formula; symmetry; case; experimental value; functional; remark; result
CsNaPo; P4/nmm; -; -; mBEEF; -; calculated band gap E_g 2.00 eV
Ta3W2CN4; P3m1; on the lattice of Ta3Zr2CN4; -; DFT-r2SCAN; -; "elastic stiffness coefficient c33 679.5 GPa; elastic stiffness coefficient c44 160.9 GPa; isotropic Poisson ratio (VRH) 0.204; speed of sound (longitudinal, polycrystalline) 6.017 km/s; transverse wave speed c_T in a polycrystalline solid 3.669 km/s; Debye temperature from elastic constants 534.7 K"
BeAg2SnSe4; I-42m; -1% biaxial strain in the (001) plane; -; PET-MAD-S 1.6 (machine-learned potential); -; "energy difference ΔE with respect to the unstrained lattice 1.034 meV/atom; average in-plane stress (σ_xx + σ_yy)/2 (tensile > 0) -0.684 GPa"
TaNbS5; P4/nmm; -; -; MACE-MPA-0 (machine-learned potential); doubtful: it relaxed to a cell whose proportions differ from the given one's by over 8%; lowest optical phonon frequency at Γ (imaginary shown as negative) -61.31 cm^-1
Os4Pd5; I4/mmm; -; -; DFT-PBEsol; without LO-TO splitting; maximum zone-center phonon frequency (no LO-TO splitting) 234 cm^-1
Nb3NiO8; Cm; -; -; DFT-PBEsol; -; "electronic DOS in a window of about ±0.4 eV centered on the Fermi energy 0.291 states/eV per atom; spin polarization P close to the Fermi level -46.89 %; maximum site-projected spin moment 1.481 μ_B"
Na2Cu2CrTe4; C2/m; -; -; PET-OMat-S (machine-learned potential); -; formation energy from the elements -0.41 eV per atom
Ga5AlN3As3; Cm; -; -; PET-MAD-S 1.6 (machine-learned potential); -; formation energy from the elements -0.36 eV per atom
RbKP6; I422; -; -; GW (G0W0 from r2SCAN); -; calculated lowest direct band-gap energy E_dir 2.219 eV
In3S4; Fd-3m; -; -; PET-OMat-S (machine-learned potential); -; formation energy from the elements -0.51 eV per atom
K5AgO2Te; P4/mmm; -; -; DFT-PBEsol; -; effective mass of electrons 0.55 m₀
ScPt6Cd; P4/mmm; -; -; DFT-PBEsol; -; lowest optical phonon frequency at Γ (imaginary shown as negative) 82.23 cm^-1
In3Al3P5Sb; P3m1; -; -; DFT-r2SCAN; -; atomic volume 24.3 Å^3/atom
Hf2NiAl3; R-3m; -; -; MACE-MPA-0 (machine-learned potential); -; formation energy from the elements -0.54 eV per atom
GaS; Cmcm; -; GaS (β): band gap 2.5 eV (indirect); DSH; -; calculated band gap E_g 2.62 eV
BF2; P4_2/mnm; -; BF2 (P21/c): volume 14.07 Å³/atom (diffraction); r2SCAN+rVV10; doubtful: two programs disagree under rev-vdW-DF2; atomic volume 11.1 Å^3/atom
Sc4SnC2Se; P-6m2; -; -; MN15-L; -; calculated band gap E_g 0.00 eV
Ca3MgC6; Pm; -; -; DFT-HSE06; -; formation energy from the elements -0.06 eV per atom
DyFe3B2; P6/mmm; +2.25% shear strain between [11-20] and [0001]; -; DFT-PBEsol; doubtful: a reported test of magnetic order or of stability may not show what is said of it; total magnetic moment per atom 1.21 μB per atom
LiNbOsSn; F-43m; -; -; optB88-vdW; -; bulk modulus 168 GPa
VNb3C2N2; P3m1; -; -; BEEF-vdW; -; atomic volume 10.8 Å^3/atom
MgGaSiN3; Cc; -; -; DFT-HSE06; -; calculated band gap E_g 4.96 eV
Al2PAs; R3m; -; -; PBEsol+D3(BJ); doubtful: it includes the strain energy of another functional's geometry; ΔE vs. I-42d order 6.539 meV/atom
TeAsBr; P3m1; -; -; rev-vdW-DF2; -; lowest optical phonon frequency at Γ (imaginary shown as negative) 78.02 cm^-1